With SevenNet-l3i5 (machine-learned potential), we obtain for MgZnGa₄O₈ in F-43m, cubic a bulk modulus of 164 GPa.

Calculations on Al₃P₂As in Imm2, orthorhombic (with the lattice vectors of Ga₃P₂As) with MACE-MPA-0 (machine-learned potential) yield a bulk modulus of 89 GPa.

Calculations on 1T-HfS₂ in P-3m1, trigonal with PBE+D3(BJ) yield a bulk modulus of 40 GPa. In the lab, it shows a bulk modulus of 31.9 GPa.

Calculations on PbSnSTe in P4/mmm, tetragonal with PET-OMat-S (machine-learned potential) yield a bulk modulus of 46 GPa.

With PET-MAD-S 1.6 (machine-learned potential), we obtain for InGaAl₂Se₆ in R3, rhombohedral a bulk modulus of 76 GPa.

Calculations on W with r2SCAN meta-GGA yield a bulk modulus of 331 GPa. In experiments on it, the bulk modulus is 323 GPa (bcc).

With MACE-MPA-0 (machine-learned potential), we obtain for InNaO in P4/mmm a bulk modulus of 61 GPa.

Calculations on MgCdCu₂O₄ in Pm, monoclinic with PET-OMat-S (machine-learned potential) yield a bulk modulus of 103 GPa.

Calculations on PdTe₂ in Pa-3, cubic with r2SCAN meta-GGA (remark: doubtful: differences from other cells or methods may come from unequal k-meshes, smearings or other settings) yield a bulk modulus of 76 GPa. Experiment gives PdTe2 (trigonal layered CdI2-type, P-3m1) a bulk modulus of 59 GPa (powder, 300 K, high-pressure XRD).

With PET-OMat-S (machine-learned potential), we obtain for Fe₂Co₄TlGa in R-3m, rhombohedral a bulk modulus of 158 GPa.

Calculations on RbSnBr₃ in Pm-3m, cubic (external pressure of 2 GPa) with DFT-LDA yield a bulk modulus of 34 GPa.

Calculations on TaNbN2 in Pmm2 with PET-OMAD-S (machine-learned potential) yield a bulk modulus of 306 GPa.

With r2SCAN meta-GGA, we obtain for rocksalt TiC a bulk modulus of 264 GPa. Experiment gives TiC (Fm-3m) a bulk modulus of 242 GPa (cubic, polycrystal, 293 K).

Calculations on antifluorite Li₂Te with DFT (PBE) yield a bulk modulus of 26 GPa.

With MACE-MPA-0 (machine-learned potential), we obtain for wurtzite BP a bulk modulus of 146 GPa. Experiment gives BP (F-43m) a bulk modulus of 169 GPa.

Calculations on Ge with Tersoff (force field) yield a bulk modulus of 76 GPa. As measured, it has a bulk modulus of 77 GPa (298 K).

Calculations on Al₃C₂Si in P6₃/mmc, hexagonal with DFT (PBEsol) yield a bulk modulus of 125 GPa.

With rigid-ion Morse (force field), we obtain for Sr2ZrSnO6 in Pmm2 (remark: doubtful) a bulk modulus of 168 GPa.

With PET-OMAD-S (machine-learned potential), we obtain for ordered GaP₀.₅As₀.₅ in P-4m2, tetragonal (with the lattice vectors of In₂PAs) a bulk modulus of 23 GPa.

Calculations on RuCoSn₂ in P6/mmm, hexagonal with MACE-MPA-0 (machine-learned potential) yield a bulk modulus of 138 GPa.

With MACE-MPA-0 (machine-learned potential), we obtain for KTiHf2O6 in C2/m a bulk modulus of 87 GPa.

Calculations on ordered AlAs₀.₅Sb₀.₅ in P3m1, trigonal with PBE+D3 yield a bulk modulus of 59 GPa.

Calculations on Hf₂Zr₃VN₆ in C2, monoclinic with MACE-MPA-0 (machine-learned potential) yield a bulk modulus of 242 GPa.

With PET-OMAD-S (machine-learned potential), we obtain for zincblende Si₀.₅Ge₀.₅ in F-43m, cubic a bulk modulus of 77 GPa.

Calculations on NaScF₄ in R-3m, rhombohedral with SevenNet-0 (machine-learned potential) yield a bulk modulus of 61 GPa.

With SevenNet-l3i5 (machine-learned potential), we obtain for NbMoN in P3m1, trigonal a bulk modulus of 218 GPa.

Calculations on hexagonal diamond Sn in P6₃/mmc, hexagonal with PET-OMat-S (machine-learned potential) yield a bulk modulus of 37 GPa. Experiment gives Sn (I41/amd) a bulk modulus of 58.2 GPa (cast).

With PET-OMat-S (machine-learned potential), we obtain for W₅Te₈ in P-3m1, trigonal a bulk modulus of 67 GPa.

With r2SCAN meta-GGA, we obtain for In5GaN6 in Pmm2 a bulk modulus of 145 GPa.

Calculations on TaSi in Cmmm, orthorhombic with DFT (PBE) yield a bulk modulus of 180 GPa.

Calculations on Co₃Fe in C2/m, monoclinic with SevenNet-0 (machine-learned potential) yield a bulk modulus of 187 GPa.

With PET-MAD-S 1.6 (machine-learned potential), we obtain for TaWO₄ in Cmmm, orthorhombic a bulk modulus of 277 GPa.